DFT-LDA predicts that trigonal HfTe2 (space group P-3m1, No. 164) (at p = 4 GPa) has a density of states within about 0.2 eV of the Fermi level of 0.317 states/eV per atom and a mean Fermi velocity of 6.376 10⁵ m/s.
RPBE gives trigonal ZrTi2N3 (space group P-3m1, No. 164) a density of states within about 0.2 eV of the Fermi level of 0.365 states/eV per atom.
RPBE gives tetragonal NbTaCr2N2 (space group P4mm, No. 99) (fixed NbWCr2N2 cell) (remark: doubtful: the average over energy may be far from the value at the Fermi level itself, and can even change the other way) a density of states within about 0.2 eV of the Fermi level of 0.354 states/eV per atom.
PBE+D3 predicts that a 2D sheet of NaGaTe2 (remark: doubtful) has a density of states within about 0.2 eV of the Fermi level of 0.319 states/eV per atom.
RPBE predicts that orthorhombic PtNiGe2 (space group Pmc21, No. 26) has a density of states within about 0.2 eV of the Fermi level of 0.283 states/eV per atom.
r2SCAN meta-GGA predicts that monoclinic PtPd4CoSi3 (space group Pm, No. 6) has a density of states within about 0.2 eV of the Fermi level of 0.178 states/eV per atom, a spin polarisation near the Fermi level of -22.27 % and a largest spin moment on one atom of 1.544 μB.
r2SCAN meta-GGA gives MoCrAlC (space group P63mc) a density of states within about 0.2 eV of the Fermi level of 0.599 states/eV per atom.
rev-vdW-DF2 gives orthorhombic PtSn4 (space group Ccce, No. 68) (+1% (001) biaxial strain) a density of states within about 0.2 eV of the Fermi level of 0.366 states/eV per atom and a mean in-plane stress, positive in tension of 1.128 GPa.
r2SCAN meta-GGA predicts that rhombohedral Cd2SeTe (space group R-3m, No. 166) has a density of states within about 0.2 eV of the Fermi level of 0.220 states/eV per atom and a mean Fermi velocity of 4.504 10⁵ m/s.
Experiment gives FePt (chemically ordered) an ordered moment of 2.8 μB (for Fe, neutron diffraction). r2SCAN meta-GGA predicts that rhombohedral FePt (space group R-3m, No. 166) has a density of states within about 0.2 eV of the Fermi level of 0.770 states/eV per atom, a mean Fermi velocity of 4.632 10⁵ m/s, a spin polarisation near the Fermi level of -57.58 % and a largest spin moment on one atom of 3.115 μB.
r2SCAN meta-GGA gives MoSbI (space group P-6m2) a density of states within about 0.2 eV of the Fermi level of 1.046 states/eV per atom.
DFT-LDA gives AuGaSe2 (space group P-3m1) a density of states within about 0.2 eV of the Fermi level of 0.380 states/eV per atom and a mean Fermi velocity of 5.775 10⁵ m/s.
DFT (PBE) predicts that orthorhombic CaCu3Zn2 (space group Cmmm, No. 65) has a density of states within about 0.2 eV of the Fermi level of 0.447 states/eV per atom.
DFT (PBEsol) predicts that Pb2CuN2 (space group I4/mmm) (on the lattice of Pb2ZnN2) has a density of states within about 0.2 eV of the Fermi level of 0.352 states/eV per atom.
DFT (PBEsol) gives Ta3Si4As2 (space group C222) a density of states within about 0.2 eV of the Fermi level of 0.366 states/eV per atom.
DFT (PBE) gives monoclinic GaIn2BSb4 (space group Pm, No. 6) a density of states within about 0.2 eV of the Fermi level of 0.134 states/eV per atom.
When BaMnGe (P4/nmm) is measured, the ordered moment is 3.7 μB (powder, for Mn, neutron diffraction). DFT (PBE) predicts that tetragonal BaMnGe (space group P4/nmm, No. 129) has a density of states within about 0.2 eV of the Fermi level of 0.508 states/eV per atom and a largest spin moment on one atom of 3.412 μB.
DFT-LDA predicts that hexagonal SnGe3 (space group P63mc, No. 186) (-1.5% uniaxial strain parallel to [0001]) has a density of states within about 0.2 eV of the Fermi level of 0.061 states/eV per atom, an energy relative to the unstrained cell of 2.234 meV/atom and a uniaxial stress, positive in tension of -1.870 GPa.
DFT (PBEsol) gives monoclinic HfTa2NbC4 (space group Cm, No. 8) (under biaxial strain of -2.25% in the (001) plane, other dimensions fixed) a density of states within about 0.2 eV of the Fermi level of 0.292 states/eV per atom, an energy relative to the unstrained cell of 30.44 meV/atom and a mean in-plane stress, positive in tension of -20.25 GPa.
revTPSS predicts that hexagonal ZrSeTe (space group P-6m2, No. 187) (remark: doubtful) has a density of states within about 0.2 eV of the Fermi level of 0.415 states/eV per atom.
DFT (PBEsol) gives L10 VIr (space group P4/mmm, No. 123) (+1.5% (001) biaxial strain) a density of states within about 0.2 eV of the Fermi level of 1.099 states/eV per atom, a mean Fermi velocity of 4.230 10⁵ m/s and a mean in-plane stress, positive in tension of 6.302 GPa.
DFT (PBEsol) gives a 2D sheet of TiSSe a density of states within about 0.2 eV of the Fermi level of 0.270 states/eV per atom.
TPSS predicts that monoclinic TiO (space group C2/m, No. 12) has a density of states within about 0.2 eV of the Fermi level of 0.357 states/eV per atom.
DFT (PBEsol) gives cubic Li2Sr (space group Fd-3m, No. 227) a density of states within about 0.2 eV of the Fermi level of 0.999 states/eV per atom.